Computed values

DFT-r2SCAN gives A15 Mo3Os a magnetic moment per atom of 0.00 Bohr magnetons per atom. DFT-r2SCAN predicts that Eu2SiO4 (P21/c) has an average volume per atom of 13.8 Å³/atom. In experiments on Eu2SiO4 (Pnma), the volume is 14.10 Å³/atom (diffraction). DFT-r2SCAN gives MgZr2In7 (P4/mmm) a crystallographic density D_x of 7.48 g/cm³, a crystal binding energy relative to isolated atoms of 3.24 eV per atom and a Fermi-level density of states of 0.43 per eV per atom. DFT-PBE predicts that cubic FeNiAl2 (Fm-3m, No. 225) has an average volume per atom of 11.9 Å³/atom. DFT-r2SCAN gives orthorhombic Sc12Ru4InGa (Immm, No. 71) a magnetic moment per atom of 0.00 Bohr magnetons per atom. r2SCAN+rVV10 gives trigonal potassium dichloroargentate(I) (KAgCl2) (P-3m1, No. 164) an average volume per atom of 24.9 Å³/atom. r2SCAN+rVV10 gives tetragonal NdThGeP (I-4m2, No. 119) an enthalpy of formation of -1.35 eV per atom. r2SCAN+rVV10 gives cubic NbTl3Po4 (I-43m, No. 217) an enthalpy of formation of -0.19 eV per atom. r2SCAN+U gives tetragonal K3Ni2Cl2F5 (I4/mmm, No. 139) a magnetic moment per atom of 0.00 Bohr magnetons per atom. DFT-r2SCAN gives orthorhombic Ti5GeAs2 (Cmcm, No. 63) an average volume per atom of 15.9 Å³/atom. DFT-r2SCAN gives hexagonal HfNbBe2B2 (P63/mmc, No. 194) a crystallographic density D_x of 8.12 g/cm³, a crystal binding energy relative to isolated atoms of 6.15 eV per atom and a Fermi-level density of states of 0.24 per eV per atom. DFT-PBE predicts that triclinic MgFe2SiO6 (P-1, No. 2) has a calculated minimum direct band gap of 0.84 eV. DFT-r2SCAN gives rhombohedral Fe2Co3 (R-3m, No. 166) a magnetic moment per atom of 2.27 Bohr magnetons per atom. DFT-HSE06 predicts that monoclinic LiCuO2 (C2/m, No. 12) has a calculated E_gap of 2.41 eV. DFT-PBE predicts that cubic GdMg7 (Im-3m, No. 229) has a modulus of elasticity in shear of 20 GPa and a Young's modulus E of 50 GPa. DFT-r2SCAN predicts that orthorhombic Fe2NiSi6 (Cmmm, No. 65) has a maximum on-site magnetic moment of 1.05 Bohr magnetons, a spontaneous magnetization of 0.00 T, an absolute DOS spin polarization at E_F of 0.0 % and an energetic preference for ferromagnetism over the lowest-lying alternative ordering of -8 meV per magnetic atom. r2SCAN+D4 gives rhombohedral Ge3As2Te6 (R-3m, No. 166) a magnetic moment per atom of 0.00 Bohr magnetons per atom. r2SCAN+U fit to orders, Monte Carlo predicts that rhombohedral RbAgNi2F6 (R32, No. 155) has a Néel temperature from energy mapping of 162 K. DFT-r2SCAN gives tetragonal Ca7Ni4Sn13 (P4/m, No. 83) an enthalpy of formation of -0.52 eV per atom. r2SCAN+rVV10 gives T′-La2PdO4 an enthalpy of formation of -2.87 eV per atom. DFT-PBE predicts that trigonal Rb3Lu2Br9 (P-3m1, No. 164) has an average volume per atom of 37.3 Å³/atom. DFT-r2SCAN gives KPtF5 (C2/m) (no spin) an average volume per atom of 15.8 Å³/atom. HSEsol predicts that orthorhombic Rb2PtAs2 (Cmcm, No. 63) has a calculated E_gap of 1.24 eV. DFT-PBE predicts that rhombohedral Cs4CdSb2 (R-3m, No. 166) has an enthalpy of formation of -0.46 eV per atom.